Simulation summary

V4CuLi3O12 (C2); r²SCAN+rVV10; calculated band gap: 1.01 eV
MgZn3Te4 (I-42m); HSE06; calculated band gap: 2.39 eV; vs observed: MgZn3Te4 (alloy, F-43m): band gap = 2.4 eV (UV-vis-NIR transmittance)
VLiOF3 (P21); r²SCAN+U; calculated band gap: 1.07 eV
AlScMgO4 (P21/m); DD-r²SCANH; calculated band gap: 7.70 eV
halite (common salt); HSE06; calculated band gap: 6.68 eV; vs observed: band gap = 9.0 eV
CdAl4As4Se (R3m); r²SCAN; calculated band gap: 1.93 eV
SnHgLi2Te4 (I-42m); HSE06; calculated band gap: 1.24 eV
BiTeSe (C2/m); HSE06; calculated band gap: 1.12 eV
RuGd2LiO6 (P21/c); HSE06; calculated band gap: 2.56 eV
GaLa3Se6 (Cmc21); HSE06; calculated band gap: 2.53 eV
Lu4Ba3O9 (R3); DD-r²SCANH with spin-orbit coupling; calculated band gap: 6.02 eV; vs observed: band gap = 5.64 eV (powder, diffuse reflectance)
BaV2O6 (C222); HSE06; calculated band gap: 4.34 eV